r²SCANh gives orthorhombic CuGeO3 (remark: not the ground state) a calculated maximum gap around the Fermi energy of 2.569 eV, a calculated E_LUMO − E_HOMO of 2.569 eV and a largest local magnetic moment (spin contribution) of 0.755 μB. As measured, it has a band gap of 3.5 eV (orthorhombic chain germanate, optical absorption).
LDA+U gives a Ga-for-Ge substitution in Mg2GeO4 in Imma, No. 74 (1 in 4) a calculated maximum gap around the Fermi energy of 2.989 eV and a calculated E_LUMO − E_HOMO of 0.000 eV. Measurements on Mg2GeO4 (spinel, Fd-3m) find an optical gap of 5.1 eV (film, spectroscopic ellipsometry).
r2SCAN meta-GGA gives Ge substituting for Al in Ca3Al3Si2TaO14 in P321 (1 in 9) a calculated maximum gap around the Fermi energy of 3.523 eV and a calculated E_LUMO − E_HOMO of 0.891 eV.
r²SCAN+D4 predicts that a Tl-for-In substitution in roquesite (CuInS2) (10% Tl) has a calculated maximum gap around the Fermi energy of 0.230 eV and a calculated E_LUMO − E_HOMO of 0.230 eV. In the lab, undoped CuInS2 (chalcopyrite, I-42d) shows a band gap of 1.5 eV.
DFT-LDA gives an Ir-for-Ta substitution in M'-type YTaO4 (1 in 4) a calculated maximum gap around the Fermi energy of 1.817 eV and a calculated E_LUMO − E_HOMO of 0.000 eV. Measurements on YTaO4 (P2/c) find an optical gap of 5.1 eV (at an unstated temperature, from absorption and luminescence, on a powder).
GW (G₀W₀@r²SCAN) gives LiCa4B3N6 in Im-3m a calculated maximum gap around the Fermi energy of 3.741 eV and a calculated E_LUMO − E_HOMO of 3.741 eV.
HSE06 hybrid DFT predicts that a Cl-for-S substitution in CdZn2STe2 in P3m1, No. 156 (1 in 9) has a calculated maximum gap around the Fermi energy of 1.452 eV and a calculated E_LUMO − E_HOMO of 0.000 eV.
HSEsol gives a Cs-for-K substitution (site 1 of 2) in ordered K2CuP0.5Sb0.5 in Amm2, No. 38 (1 in 16) a calculated maximum gap around the Fermi energy of 1.728 eV and a calculated E_LUMO − E_HOMO of 1.728 eV.
TASK predicts that Al substituting for Hg (site 1 of 3) in CrHg5O6 in C2/c (1 in 10) has a calculated maximum gap around the Fermi energy of 1.922 eV and a calculated E_LUMO − E_HOMO of 0.000 eV.
r²SCAN+rVV10 predicts that ordered In0.5Ga0.5Se0.875Te0.125 in Pm, No. 6 has a calculated maximum gap around the Fermi energy of 0.873 eV and a calculated E_LUMO − E_HOMO of 0.873 eV.
r²SCAN0 gives a Sb-for-Zn substitution (site 2 of 2) in 4H-ZnS (6.25% Sb) a calculated maximum gap around the Fermi energy of 1.492 eV, a calculated E_LUMO − E_HOMO of 0.000 eV, a total magnetic moment per cell of 1 μB and a largest local magnetic moment (spin contribution) of 0.316 μB. As measured, undoped ZnS (4H, P63mc) has a band gap of 3.85 eV.
HSE06 hybrid DFT predicts that a Cd-for-Zn substitution (next to 4 Te) in ordered Hg0.5Zn0.5Se0.5Te0.5 in P-4m2, No. 115 (1 in 8) has a calculated maximum gap around the Fermi energy of 0.690 eV and a calculated E_LUMO − E_HOMO of 0.690 eV.
PBE0 predicts that a Sn-for-Pb substitution in CsPbInCl6 in P312, No. 149 (1 in 6) has a calculated maximum gap around the Fermi energy of 4.548 eV and a calculated E_LUMO − E_HOMO of 4.548 eV.
HSE06 hybrid DFT predicts that FrSbO3 in R-3, No. 148 has a calculated maximum gap around the Fermi energy of 4.036 eV and a calculated E_LUMO − E_HOMO of 4.036 eV.
PBE0 gives Te substituting for Ga (site 1 of 2) in monoclinic Ga2S3 in Cc (1 in 24) a calculated maximum gap around the Fermi energy of 1.752 eV, a calculated E_LUMO − E_HOMO of 1.752 eV, a total magnetic moment per cell of 1 μB and a largest local magnetic moment (spin contribution) of 0.264 μB. In experiments on undoped Ga2S3 (Cc), the band gap is 3.2 eV.
DD-r²SCANH gives Cs2LiSb in Cmcm a calculated maximum gap around the Fermi energy of 2.070 eV and a calculated E_LUMO − E_HOMO of 2.070 eV.